First-principles data

At the PBEsol level, GaTa4Se8 in F-43m shows a lattice parameter a of 10.34 Å, a mass density of 8.559 g/cm3, an average distance from each atom to its closest neighbor of 2.490 Å and a shortest interatomic distance of 2.434 Å. Experiment gives GaTa4Se8 (F-43m) a = 10.37 Å (quoted from Ben Yaich et al.).

At the PBE level, monoclinic ordered Hf₀.₆Ti₀.₄N in No. 12 shows a lowest zone-centre optic mode frequency (negative when imaginary) of 106.3 cm⁻¹.

At the PBE level, YScAlInN4 in Pmm2 shows a CBM effective mass of 0.47 m_e.

According to PBEsol, the (010) surface plane of froodite (Bi₂Pd) (8.5 Å thick film) has an average distance from each atom to its closest neighbor of 2.755 Å, a film thickness measured between the outermost atomic centers of 6.539 Å and a shortest interatomic distance of 2.733 Å.